r2SCAN run on DyFe6Ge6 [Cmcm] finished: average volume per atom = 14.2 A^3/atom
r2SCAN+U run on Ra2SrNpO6 [P21/c] finished: calculated direct band gap = 3.15 eV, calculated Eg (with SOC) = 2.73 eV
r2SCAN run on Y5CuAg4 [P4/mmm] finished: shear modulus μ = 31.5 GPa, Young's modulus = 82.5 GPa, Poisson's ratio ν = 0.31, density = 6.72 g/cc, incompressibility K = 72.7 GPa, universal elastic anisotropy index = 0.06
r2SCAN+rVV10 run on CsRuS2 [C2/m] finished: formation energy = -0.83 eV atom⁻¹
r2SCAN+rVV10 run on Rb2AgAu3I8 [C2/c] finished: average volume per atom = 36.2 A^3/atom; vs lab value: volume 36.73 Å³/atom (diffraction)
r2SCAN run on Ca2RhP [Amm2] finished: formation energy = -0.93 eV atom⁻¹
r2SCAN run on LaPtIn5 [P4/mmm] finished: density of states at the Fermi level = 0.40 per eV per atom
r2SCAN run on Pd5Cu2Au [I4/mmm] finished: real part of the dielectric function at 633 nm = -12, imaginary part of the dielectric function at 633 nm = 17
r2SCAN+rVV10 run on KLiSnBr6 [P-31c] finished: average volume per atom = 31.9 A^3/atom
r2SCAN+rVV10 run on BaAuSb3 [P21/m] finished: shortest Au–Sb bond length = 2.75 angstrom, shortest Ba–Sb bond length = 3.56 angstrom
r2SCAN run on ScZr3Ru4 [Pmmm] finished: interband ε2 at 3 eV = 20, interband ε2 at 5 eV = 13
r2SCAN+rVV10 run on Ba2PdAu3Sb4 [P-4m2] finished: formation energy = -0.70 eV atom⁻¹
r2SCAN run on Ba7Sn3N2 [Cmmm] finished: formation energy = -0.74 eV atom⁻¹
r2SCAN+rVV10 run on Cs2ZnI4 [Pnma] finished: Vzz(Zn) = 0.52 ×10²¹ V/m², quadrupole asymmetry parameter for zinc = 0.41, absolute value of the nuclear quadrupole coupling constant of zinc = 1.54 MHz, highest NQR transition frequency for Zn = 0.449 MHz
r2SCAN run on Ce3Pt3In2Sn [Amm2] finished: plasma frequency ωp = 1.66 eV, rms electron group velocity at EF = 1.37 ×10⁵ m/s, ρ0λ product = 31.2 ×10⁻¹⁶ Ω m², min. plasma freq. = 1.47 eV, maximum plasma frequency = 1.96 eV, ρ0λ along the best axis = 23.9 ×10⁻¹⁶ Ω m²
r2SCAN run on CuFeS4 [P2/m] finished: average volume per atom = 14.9 A^3/atom